Simulation summary

Ca₃BaGe₂ [Pmc2₁, orthorhombic], (110) face, 13.0 Å slab / HSE06 / surface energy γ: 0.64 J m-2
BiLa₄SbAsTe [P1̄, triclinic] / r2SCAN / volume per atom: 33.9 Å3/atom
ZnIr₂Mg₃Si₂ [P3m1, trigonal], Cu replacing Mg (Cu_{Mg}) (next to 4 Ir, 4 Mg and 3 Si), substituted fraction x = 1/12 / HSE06 / mean density of states in a window of roughly ±0.4 eV centred on EF: 0.247 states/eV per atom
WBaN₃ [P1, triclinic] / r2SCAN+D3(BJ) / calculated width of the largest electronic gap close to EF: 1.154 eV / calculated HOMO-LUMO gap: 1.154 eV
Sc3Pd7 [P-1] / HISS / mean density of states in a window of roughly ±0.4 eV centred on EF: 0.246 states/eV per atom
ZrHfH₄S₄ [C2/m, monoclinic] / BEEF-vdW (remark: doubtful) / CBM effective mass: 0.70 m_e
A15 IrMo₃, Ga replacing Mo (Ga_{Mo}), substituted fraction x = 1/24 / optPBE-vdW / mean density of states in a window of roughly ±0.4 eV centred on EF: 1.059 states/eV per atom
Zr3Ni4Bi2Sb2 [Fmm2], neutral Zr vacancy (site 1 of 2), 33-atom cell, from the pure elements / PBEsol / E_f: 3.98 eV
AlGa₂P₂As [P3m1, trigonal] / GW (G0W0@r2SCAN) / calculated width of the largest electronic gap close to EF: 1.900 eV / calculated HOMO-LUMO gap: 1.900 eV
Ba2TiO4 [P21/c], Rb substituting for Ba (6-fold site), 1 in 8 / PBEsol / net μ_spin per cell: 1 μ_B / largest local magnetic moment (spin contribution): 0.376 μ_B
NbYSe₄ [I4₁/a, tetragonal] / revTPSS / volume per atom: 26.3 Å3/atom
CuAlTe2 [I-42d] / r2SCAN / a: 6.042 angstrom / unit-cell parameter c: 12.01 angstrom; vs observed: a = 5.96, c = 11.78 Å (experimental value quoted from Hahn et al.)
Al₃PtIr₁₄ [Pm, monoclinic], two solute atoms near each other / r2SCAN / mean density of states in a window of roughly ±0.4 eV centred on EF: 0.816 states/eV per atom / defect–defect interaction energy (negative if attractive): 0.119 eV
La₂Ba₂SbAs [Cmcm, orthorhombic] / PBEsol (remark: doubtful: it relaxed to a cell whose proportions differ from the given one's by over 8%) / bulk elastic modulus: 36 GPa
Ba3Sn2O7 [I4/mmm] / N12-SX / calculated width of the largest electronic gap close to EF: 3.684 eV / calculated HOMO-LUMO gap: 3.684 eV
MoMg₃N₄ [Pmn2₁, orthorhombic] / SCAN / calculated width of the largest electronic gap close to EF: 3.411 eV / calculated HOMO-LUMO gap: 3.411 eV
Mo₂TaS₆ [Cm, monoclinic], isolated sheet, N = 2 layers / r2SCAN+D3(BJ) / avg. NN distance rNN: 2.410 angstrom / thickness between the outermost atoms: 9.159 angstrom / average spacing between neighboring layers: 6.039 angstrom
Al₂NbTi [I4̄m2, tetragonal], Ge replacing Al (Ge_{Al}) (site 1 of 2), substituted fraction x = 1/18 / HSE06 (remark: doubtful: it includes the strain energy of another functional's geometry) / substitution energy E_sub: -0.18 eV
BeH2 [I-42d], neutral H vacancy, 48-atom cell, Be-rich / HSE06 (remark: doubtful: it includes the strain energy of another functional's geometry) / E_f: 1.65 eV
Ge [P43212] / r2SCAN / a: 5.943 angstrom / unit-cell parameter c: 7.127 angstrom; vs observed: a = 5.93, c = 6.98 Å (diffraction)
In₂ZnGeN₄ [Fmm2, orthorhombic] / TPSSh / threshold energy for strong absorption (10 per micrometer): 2.813 eV / R at 589 nm: 18.66 % / optical constant n at 589 nm: 2.452 / extinction coefficient k at 589 nm: 0.378 / optical constant n at 193 nm: 2.417 / extinction coefficient k at 193 nm: 1.240
MnAu4Ag [P4/mmm], Mo substituting for Mn, 1 in 4 / PBEsol (remark: not the ground state; doubtful) / mean density of states in a window of roughly ±0.4 eV centred on EF: 0.408 states/eV per atom / near-EF spin polarization: -7.55 % / net μ_spin per cell: 10.12 μ_B / largest local magnetic moment (spin contribution): 3.961 μ_B
CrRb₃H₆ [Fm3̄m, cubic] / PBEsol / a: 8.732 angstrom
Hf₆CN [P312, trigonal] / HSE06 (remark: doubtful: it includes the strain energy of another functional's geometry) / ΔHf: -0.78 eV/atom
SnAg₄Se₅ [I4/m, tetragonal] / r2SCAN / a: 8.884 angstrom / unit-cell parameter c: 5.523 angstrom / theoretical density: 7.200 g cm⁻³ / avg. NN distance rNN: 2.687 angstrom / shortest nearest-neighbor distance: 2.678 angstrom
GaZn₃Y₂La₂ [R3m, rhombohedral] / rVV10 / calculated Eg: 0.00 eV
Ga₂MgS₂Se₂ [P1, triclinic] / HSE06 / volume per atom: 24.1 Å3/atom
Pt₄SrBa₈ [P1̄, triclinic], neutral C interstitial (Cᵢ), 26-atom cell, chemical potentials of the pure elements / PBEsol / E_f: 2.18 eV
Ni₂Co₂Pd₂Si₃ [Amm2, orthorhombic] / SevenNet-0 (machine-learned potential) / volume per atom: 12.2 Å3/atom
AuKS₃ [C2/c, monoclinic], (001) face, 10.3 Å slab / r2SCAN / surface energy γ: 0.12 J m-2
Zn₂HgCdSe₄ [Pm, monoclinic] / GAM / volume per atom: 28.5 Å3/atom
AgLaSrSTe₂ [Cmcm, orthorhombic] / PBEsol / ΔHf: -1.41 eV/atom